Simulation summary

Compound & Symmetry & Case & experimental value & Theory & Remark & Result \\
\hline
K3ZnHg2Sb3 & R32 & - & - & PET-OMat-S (machine-learned potential) & - & transverse speed of sound in a polycrystal 1.595 km/s; elastic Debye temperature 160.5 K \\
ordered Sn0.5Ge1.5SiN4 & Pm & substitutional In impurity at the Si site (site 1 of 2), sublattice concentration 1/4 & - & DFT-PBEsol & - & substitution energy 4.42 eV \\
NbW2ReS8 & Pmm2 & neutral Re-on-S antisite (site 3 of 4), 24-atom cell & - & DFT (LDA) & doubtful: the moment doesn't fit the electron count, so bands are partly filled on this k-mesh & net spin moment of the cell 0.764 μB; largest spin moment on one atom 0.531 μB \\
CsCuCl2Br(100) slab & Cmcm & film thickness 14.5 Å & - & DFT-PBEsol & - & surface energy 0.15 J/m² \\
NbSe2 & P6_3/mmc & neutral Se vacancy defect (site 1 of 2), 36-atom supercell & - & vdW-DF-C09 & - & density of states within about 0.4 eV of the Fermi level 0.606 states/eV per atom \\
CsNiCl3 & P63/mmc & - & - & DFT-HSE06 & - & magnetic moment 0.40 μB per atom \\
Ti2ZnSn(110) slab & Pmmm & film thickness 7.1 Å & - & DFT-PBEsol & - & density of states within about 0.2 eV of the Fermi level 1.268 states/eV per atom \\
VReSi4 & C2/m & - & - & DFT-PBE & doubtful: it includes the strain energy of another functional's geometry & formation energy -0.43 eV per atom \\
GaAlNP & P3m1 & - & - & DFT-PBE & without LO-TO splitting & highest zone-center phonon 527 cm⁻¹ \\
Hf2TiMoC4(010) slab & C2/m & film thickness 7.9 Å & - & DFT-PBEsol & - & work function 3.63 eV \\
MgLiBi(110) slab & F-43m & film thickness 4.6 Å & - & DFT-r2SCAN & doubtful: the cells may differ in a second way, such as a distortion that only some of them made, so their differences needn't come from the stated change & surface energy 0.15 J/m² \\
SrPdCdGa2 & P4/nmm & - & - & PET-OMat-S (machine-learned potential) & - & bulk modulus 56 GPa \\
Co & - & (0001)-oriented slab, approx. thickness 10 Å, Al instead of the outermost Co & - & DFT-PBE & - & calculated band gap 0.00 eV \\
ZrSn3O8 & Immm & neutral O vacancy (site 3 of 3), 24-atom cell, from the pure elements & - & MS2 & doubtful: it includes the strain energy of another functional's geometry & formation energy 4.59 eV \\
ordered W0.5Mo0.5S1.5Te0.5 & P3m1 & substitutional Cl impurity at the Te site, sublattice concentration 1/4 & - & PET-MAD-S 1.6+D3(BJ) (machine-learned potential) & - & substitution energy -0.81 eV \\
α-LiH2N & I-4 & C substituting for N, 12.5% C & - & DFT-r2SCAN & - & lattice constant a 4.960 Å; lattice constant c 10.26 Å; mean distance from the doped site to its 2 nearest neighbours 1.108 Å; change in volume per atom 2.375 % \\
SnSb2Se2Te2 & R3m & As substituting for Te (site 2 of 2), 1 in 8 & - & rev-vdW-DF2 & - & calculated widest gap near the Fermi level 0.283 eV; calculated gap between filled and empty levels 0.000 eV \\
Mo2N & P63/mmc & (10-10) surface, 5.0 Å film & - & DFT-PBE & - & surface energy 2.52 J/m² \\
Nb4TaVC2N4 & Cm & - & - & AM05 & - & calculated band gap 0.00 eV \\
2H-MoSe2 & - & neutral Mo self-interstitial, supercell of 24 atoms, under selenium-rich conditions & - & PBE+D3(BJ) & - & formation energy 4.92 eV \\
HfNi4AsP & Cmmm & - & - & revTPSS & doubtful: it includes the strain energy of another functional's geometry & formation energy -0.69 eV per atom \\
HfSSe & P3m1 & - & - & DFT-HSE06 & - & calculated widest gap near the Fermi level 0.879 eV; calculated gap between filled and empty levels 0.879 eV \\
Co3Sn2S2 & R-3m & - & net moment = 0.129 μB/atom (roughly, at 2 K, by SQUID magnetometry, on a single crystal) & DFT-PBEsol & - & magnetic moment 0.13 μB per atom \\
ZrTa3C4 & Pm-3m & - & - & DFT-PBEsol & - & density 12.52 g/cm³; mean distance to the nearest neighbour 2.245 Å; lattice constant a 4.490 Å; mean distance from Zr to its 6 nearest neighbours 2.245 Å; mean distance from Ta to its 6 nearest neighbours 2.245 Å \\